First-principles data

Formula, Symmetry, System, experimental value, Theory, Remark, Result
SrTiO3, P4mm, -, "SrTiO3 (cubic, Pm-3m): refractive index 2.38 (at 656.3 nm); SrTiO3 (perovskite, Pm-3m): electronic permittivity 5.2; SrTiO3 (phase not stated): size of the birefringence 0.001 (single crystal, 99% 18O-substituted, ferroelectric, approximate low-temperature maximum, zero field, rotating analyzer)", PBE, -, "mean high-frequency relative permittivity 6.063; n_avg (long-wavelength limit, mean over directions) 2.462; birefringence Δn (n_e − n_o) -0.029"
orthorhombic CaCl2, Pnnm, -, "refractive index 1.605 (hydrophilite, at 589 nm)", PBEsol, -, "mean high-frequency relative permittivity 2.854; n_avg (long-wavelength limit, mean over directions) 1.689"
ordered In0.25Al0.75N, #156, -1.5% biaxial strain in the (0001) plane, -, PBEsol, doubtful, mean high-frequency relative permittivity 5.369
MgIn2HfO6, #164, -, -, r2SCAN+D3(BJ)-ATM, -, "mean high-frequency relative permittivity 4.350; n_avg (long-wavelength limit, mean over directions) 2.086"
Cd5ZnS6, #156, -1% biaxial strain in the (0001) plane, -, PBEsol, doubtful, "mean high-frequency relative permittivity 6.265; n_avg (long-wavelength limit, mean over directions) 2.503"
K4Ag2AsBi, #38, -, -, PBEsol, doubtful, "mean high-frequency relative permittivity 7.853; n_avg (long-wavelength limit, mean over directions) 2.802"
ordered Mg0.5Cd0.5Se, #156, on the lattice of MgCdS2, -, PBEsol, -, "mean high-frequency relative permittivity 5.871; n_avg (long-wavelength limit, mean over directions) 2.423"
ZnTe, -, -, electronic permittivity 7.28 (300 K), PBEsol, doubtful, mean high-frequency relative permittivity 9.114
MgSiAs2, #122, on the lattice of MgSiP2, -, PBEsol, doubtful, "mean high-frequency relative permittivity 9.880; n_avg (long-wavelength limit, mean over directions) 3.143"
MgO, -, at 5 GPa, "MgO (Fm-3m) at ambient pressure: refractive index 1.74 (mean index); MgO (rocksalt, Fm-3m) at ambient pressure: electronic permittivity 2.95 (single crystal, 295 K, infrared reflectance)", PBE, -, "mean high-frequency relative permittivity 3.188; n_avg (long-wavelength limit, mean over directions) 1.785; birefringence Δn (n_e − n_o) 0.000"
ordered In0.5Al0.5N, #156, -1.5% uniaxial strain along [0001], -, PBEsol, doubtful, mean high-frequency relative permittivity 6.258
rock-salt LiCl, Fm-3m, -, "electronic permittivity 2.75 (NaCl structure, 290 K), refractive index 1.662 (at 589 nm, 298 K)", PBE+D2, -, "mean high-frequency relative permittivity 3.018; n_avg (long-wavelength limit, mean over directions) 1.737; birefringence Δn (n_e − n_o) 0.000"
CsCl-type RbI, -, -, "RbI (NaCl type, Fm-3m): electronic permittivity 2.63", PBE, -, mean high-frequency relative permittivity 3.146
TiO2, #180, -, "TiO2 (P42/mnm): electronic permittivity 6.34 (average over crystal directions); TiO2 (anatase, I41/amd): refractive index 2.55 (powder); TiO2 (rutile, P42/mnm): size of the birefringence 0.287 (visible)", PBEsol, -, "mean high-frequency relative permittivity 3.647; n_avg (long-wavelength limit, mean over directions) 1.910; birefringence Δn (n_e − n_o) 0.035; frequency of the lowest Γ-point optical mode (negative values denote imaginary frequencies) -29.58 1/cm"
YAuO2, #194, -, -, LDA, -, "mean high-frequency relative permittivity 5.540; n_avg (long-wavelength limit, mean over directions) 2.354; birefringence Δn (n_e − n_o) -0.086"
KAg3Li4S4, #215, -, -, PBE, doubtful, "mean high-frequency relative permittivity 6.078; n_avg (long-wavelength limit, mean over directions) 2.465"